Relaxed structures from a DFT study of Fe on Ti's site in BaTiO3 (P4mm)

They can include metastable forms and reference structures, such as a clean host or a free molecule. Learned potentials proposed many of the starting structures, and made any amorphous part.

A periodic cell (Ba12FeO36Ti11, net moment 6 μB), relaxed in HSE06 with forces of up to 0.12 eV/Å left:
60
Lattice="-3.972 -7.944 -4.1134 3.972 -7.944 4.1134 -7.944 3.972 4.1134" pbc="T T T"
Ti -6.093 -5.948 -2.182
O -1.969 -11.916 -2.003
O -3.941 -9.928 -1.996
O -2.014 -7.952 -2.022
O -5.884 -7.88 -1.99
O -7.925 -5.939 -2.003
O -3.968 -5.948 -2.01
O -2.012 -3.937 -2.022
Ba -4.001 -7.952 0.005
Ba -7.971 -3.958 -0.044
Ba -3.972 -3.966 -0.008
O -2.009 -13.89 0.119
O -5.94 -9.906 0.147
O -1.96 -9.923 0.128
O -9.938 -5.951 0.133
O -5.961 -5.929 0.135
O -5.923 -1.979 0.125
O -1.973 -5.944 0.163
O -1.976 -1.97 0.165
Ti -2.03 -9.915 1.933
Ti -6.031 -5.978 1.94
Ti -10.005 -5.92 1.936
Fe -9.834 -1.967 1.907
Ti -5.982 -2.003 1.93
Ti -6.048 -9.972 2.017
Ti -2.052 -5.963 1.952
Ti -2.027 -2.001 1.969
O -5.946 -11.908 2.097
O -1.904 -11.942 2.114
O -7.906 -9.918 2.099
O -3.873 -9.942 2.096
O 0.043 -9.907 2.109
O -5.934 -7.884 2.099
O -1.958 -7.935 2.112
O 2.003 -7.928 2.11
O -7.91 -5.924 2.103
O -3.925 -5.938 2.112
O 0.029 -5.943 2.113
O -5.918 -3.923 2.113
O -1.969 -3.938 2.125
O -7.876 -1.969 2.085
O -3.924 -1.94 2.122
O -5.934 0.03 2.11
Ba -7.96 -7.944 4.047
O -5.929 -9.917 4.081
Ba -4.004 -7.949 4.051
Ba -0.013 -7.943 4.063
Ba -7.969 -3.95 4.061
Ba -3.997 -3.951 4.081
Ba -0.038 -3.945 4.074
Ba -7.974 0.007 4.067
Ba -3.994 -0.005 4.094
O -1.987 -5.956 4.245
O -5.963 -5.933 4.234
O -5.966 -1.968 4.248
Ti -6.036 -5.95 6.034
Ti -2.074 -5.988 6.048
Ti -6.047 -1.961 6.058
O -3.943 -5.957 6.219
Ba -4 -3.956 8.172

A periodic cell (Ba12FeO36Ti11, charge +2, net moment 4 μB), relaxed in DD-RSH-CAM with forces of up to 0.11 eV/Å left:
60
Lattice="-3.972 -7.944 -4.1134 3.972 -7.944 4.1134 -7.944 3.972 4.1134" pbc="T T T"
Ti -5.997 -6.02 -2.207
O -1.963 -11.913 -1.985
O -3.934 -9.891 -2.006
O -5.955 -7.952 -2.009
O -1.946 -7.938 -1.986
O -7.913 -5.978 -2.017
O -4.007 -5.99 -2.022
O -1.921 -3.927 -1.988
Fe -2.129 -5.821 -1.899
Ba -7.928 -4.034 -0.101
Ba -0.026 -11.903 -0.018
Ba -4.022 -7.963 0.02
Ba -4.001 -3.961 -0.031
O -1.985 -13.913 0.12
O -5.957 -9.928 0.118
Ba 0.004 -7.975 0.057
O -1.998 -5.94 0.107
O -5.928 -1.976 0.101
O -1.945 -1.98 0.148
O -1.996 -9.932 0.167
O -9.919 -5.992 0.153
O -5.98 -5.932 0.168
Ti -6.015 -9.991 1.903
Ti -9.917 -6.118 1.941
Ti -5.995 -5.992 1.944
Ti -5.813 -1.992 1.896
Ti -1.929 -2.001 1.929
Ti -2.057 -9.983 1.956
Ti -2.037 -5.972 1.95
O -5.931 -11.918 2.079
O -1.988 -11.888 2.108
O -3.959 -9.909 2.141
O 0.067 -9.918 2.1
O -5.968 -7.868 2.09
O -1.988 -7.879 2.095
O 2.02 -7.929 2.115
O 0.039 -5.956 2.09
O -7.991 -5.892 2.131
O -3.962 -5.911 2.095
O -1.952 -3.953 2.102
O -6.029 -3.883 2.109
O -7.955 -1.985 2.075
O -3.964 -1.99 2.076
O -5.998 -0.037 2.092
O -7.865 -9.931 2.155
Ba -3.971 -7.904 4.035
Ba -0.006 -7.938 4.048
Ba -3.969 -0.02 4.047
Ba -3.988 -3.975 4.057
Ba -0.022 -4.001 4.079
Ba -7.923 0.006 4.111
O -5.959 -9.923 4.155
O -1.992 -5.968 4.228
O -5.951 -5.942 4.254
O -5.931 -1.984 4.291
Ti -2.042 -5.979 6.026
Ti -6.001 -5.967 6.051
Ti -6.01 -2.05 6.068
O -3.907 -5.944 6.211
Ba -3.981 -4.011 8.16

A periodic cell (Ba12FeO36Ti11, charge +1, net moment 3 μB), relaxed in DD-RSH-CAM with forces of up to 0.12 eV/Å left:
60
Lattice="-3.972 -7.944 -4.1134 3.972 -7.944 4.1134 -7.944 3.972 4.1134" pbc="T T T"
Ti -6.118 -5.972 -2.198
O -1.976 -11.867 -2.018
O -3.945 -9.916 -2.014
O -5.901 -7.87 -2.01
O -2.004 -7.948 -2.033
O -3.994 -5.951 -1.996
O -7.937 -5.934 -2.007
O -1.996 -3.963 -2.031
Fe -1.851 -5.985 -1.913
Ba -4.003 -7.976 0.004
Ba -7.939 -3.987 -0.031
Ba -3.997 -3.958 0.014
O -2.018 -13.887 0.12
O -5.949 -9.921 0.106
O -1.969 -5.96 0.11
O -9.932 -5.941 0.123
O -1.978 -1.977 0.147
O -1.971 -9.933 0.151
O -5.962 -5.959 0.169
O -5.938 -1.99 0.154
Ti -6.039 -9.958 1.899
Ti -2.039 -9.96 1.936
Ti -10.007 -5.956 1.92
Ti -2.026 -2.022 1.944
Ti -6.031 -5.988 1.955
Ti -2.039 -5.991 1.956
Ti -5.973 -2.017 1.953
O -5.945 -11.855 2.138
O -1.918 -11.942 2.12
O -7.901 -9.907 2.088
O -3.891 -9.936 2.097
O 0.051 -9.927 2.106
O -5.925 -7.949 2.148
O -1.956 -7.924 2.105
O 1.996 -7.907 2.094
O -3.893 -5.959 2.098
O -7.889 -5.949 2.11
O 0.034 -5.943 2.087
O -5.914 -3.955 2.114
O -1.973 -3.95 2.096
O -7.852 -1.985 2.126
O -3.919 -1.959 2.108
O -5.932 0.04 2.099
Ba -0.021 -7.961 4.047
Ba -8.012 -7.937 4.029
Ba -0.025 -3.971 4.045
Ba -3.95 -7.942 4.069
Ba -7.941 -4.017 4.096
Ba -4.002 -3.987 4.078
Ba -7.934 0.017 4.098
Ba -4.007 -0.005 4.083
O -5.942 -9.926 4.172
O -5.951 -5.968 4.244
O -1.986 -5.944 4.246
O -5.952 -1.978 4.243
Ti -6.032 -6.034 6.041
Ti -6.03 -2.031 6.042
Ti -2.069 -5.999 6.057
O -3.932 -5.948 6.218
Ba -4.03 -3.984 8.155

A periodic cell (Ba12FeO36Ti11, net moment 4 μB), relaxed in DD-RSH-CAM with forces of up to 0.11 eV/Å left:
60
Lattice="-3.972 -7.944 -4.1134 3.972 -7.944 4.1134 -7.944 3.972 4.1134" pbc="T T T"
Ti -6.119 -5.949 -2.184
O -1.97 -11.918 -2.004
O -3.938 -9.927 -1.995
O -2.006 -7.963 -2.019
O -5.89 -7.867 -1.991
O -3.983 -5.951 -2.01
O -7.937 -5.939 -2.004
O -2.006 -3.93 -2.022
Ba -4.007 -7.968 0.011
Ba -7.975 -3.959 -0.046
Ba -3.974 -3.955 -0.005
O -2.017 -13.89 0.129
O -1.96 -9.926 0.139
O -9.94 -5.954 0.138
O -5.962 -5.929 0.142
O -5.919 -1.977 0.134
O -5.944 -9.908 0.16
O -1.978 -5.943 0.159
O -1.976 -1.969 0.179
Ti -2.024 -9.922 1.933
Ti -6.026 -5.977 1.936
Ti -2.048 -5.965 1.943
Ti -10.001 -5.913 1.932
Fe -9.808 -1.966 1.915
Ti -5.974 -2 1.929
Ti -6.049 -9.973 2.024
Ti -2.023 -1.999 1.971
O -5.952 -11.905 2.094
O -1.911 -11.947 2.11
O -7.906 -9.917 2.104
O -3.868 -9.938 2.097
O 0.045 -9.909 2.106
O -5.934 -7.883 2.097
O -1.963 -7.93 2.106
O 1.999 -7.934 2.108
O -7.899 -5.934 2.102
O -3.918 -5.939 2.104
O 0.03 -5.942 2.11
O -5.917 -3.92 2.11
O -1.973 -3.935 2.12
O -7.865 -1.968 2.084
O -3.92 -1.944 2.121
O -5.938 0.031 2.105
Ba -7.959 -7.934 4.037
Ba -4.002 -7.944 4.045
O -5.932 -9.915 4.084
Ba -0.015 -7.947 4.054
Ba -7.964 -3.956 4.062
Ba -3.998 -3.951 4.081
Ba -0.044 -3.941 4.069
Ba -7.97 0.014 4.069
Ba -3.995 -0.009 4.094
O -1.989 -5.956 4.247
O -5.961 -5.933 4.238
O -5.965 -1.968 4.263
Ti -6.032 -5.957 6.029
Ti -2.076 -5.986 6.041
Ti -6.049 -1.96 6.06
O -3.938 -5.953 6.215
Ba -4.001 -3.966 8.163
